r2SCAN+D3(BJ) gives monoclinic C2H6Zn (P21/c) (pressure: 3 GPa) a volume of 7.7 Å³/atom. Experiment gives C2H6Zn (P21/c) at ambient pressure a volume of 10.61 Å³/atom (150 K, diffraction).
r²SCAN predicts that orthorhombic MoTi3 (Cmcm) has a density of 6.041 g/cm³, a mean distance to the nearest neighbour of 2.695 Å, a lattice constant a of 6.630 Å, a lattice constant b of 9.053 Å, a lattice constant c of 4.388 Å and a shortest distance from Mo to another atom of 2.657 Å.
r2SCAN+SOC gives rhombohedral HgK2Rb3Sb2 (R-3m) a formation energy of -0.47 eV/atom.
WC predicts that L12-ordered Pt3Co (+1% [001] uniaxial strain, lateral dimensions fixed) has an orbital moment of the most magnetic element of 0.059 μB.
HSE12 predicts that hexagonal Co6UGe6 (P6/mmm) has a computed band gap of 0.00 eV.
HISS gives trigonal Ni2Rh7 (P-31m) a density of states within about 0.2 eV of the Fermi level of 0.309 states/eV per atom, a spin polarisation near the Fermi level of -46.64 % and a largest spin moment on one atom of 1.441 μB.
LDA predicts that Mo4CrMn3 (P4/mmm) (+3% biaxial strain in the (001) plane) has a net magnetic moment of 0.45 μB/atom.
r2SCAN+D3(BJ) predicts that triclinic FeAuIBr3 (P1) has a net magnetic moment of 0.00 μB/atom.
r²SCAN predicts that hexagonal InNi3 (P63/mmc) (uniaxial strain ε = -1.6% along [0001]) has a net magnetic moment of 0.21 μB/atom.
r²SCAN predicts that orthorhombic Ag2BaSiSe2Te2 (Fmm2) (uniaxial strain ε = +2% along [001]) has a computed smallest direct gap of 1.018 eV.
rev-vdW-DF2 gives orthorhombic SnO (Pmn21) a volume of 19.1 Å³/atom. Measurements on SnO (P4/nmm) find a volume of 17.46 Å³/atom (diffraction).
GGA-PBEsol gives orthorhombic VSe (Pnma) a volume of 15.2 Å³/atom. When VSe (P63/mmc) is measured, the volume is 16.59 Å³/atom (diffraction).